First-principles data

formula & symmetry & method & remark & result & experiment \\
\hline
monoclinic CoPS$_3$ & C2/m, no. 12 & DFT (r2SCAN) & - & longitudinal sound velocity 4.04 km/s; transverse sound velocity v$_t$ 2.38 km/s; θ$_{Debye}$ 220 K & - \\
cubic Al$_2$Ce & Fd$\bar{3}$m, no. 227 & optB86b-vdW & - & bulk elastic modulus 75 GPa & bulk modulus = 69 GPa \\
jeppeite (Ti$_6$K$_2$O$_{13}$) & C2/m, no. 12 & BEEF-vdW & - & a 15.872 angstrom; b 3.820 angstrom; lattice parameter c 9.270 angstrom; interaxial angle β 100.42 ° & - \\
rock salt UO & - & rev-vdW-DF2 & - & V/N 14.1 A^3/atom & volume = 14.89 Å³/atom (diffraction) \\
inverse spinel NiFe2O4 & Imma & PBEsol+U, on the crystal relaxed again in that, with a U of 3.5 eV on Fe and 6.2 eV on Ni & the highest of several in any direction & wavenumber of the LO mode at the zone centre 675 cm^-1 & - \\
AlN & - & AM05 & - & a 3.114 angstrom; lattice parameter c 4.983 angstrom & a = 3.11, c = 4.982 Å (fully relaxed) \\
rutile-type ZnF$_2$ & - & hybrid DFT (HSE06) & - & a 4.740 angstrom; lattice parameter c 3.143 angstrom & a = 4.72, c = 3.14 Å (rutile) \\
monoclinic ZrLi$_2$O$_3$ & - & optB88-vdW & - & calculated minimum direct band gap 3.94 eV & smallest direct gap = 5.5 eV (powder, UV-vis diffuse reflectance) \\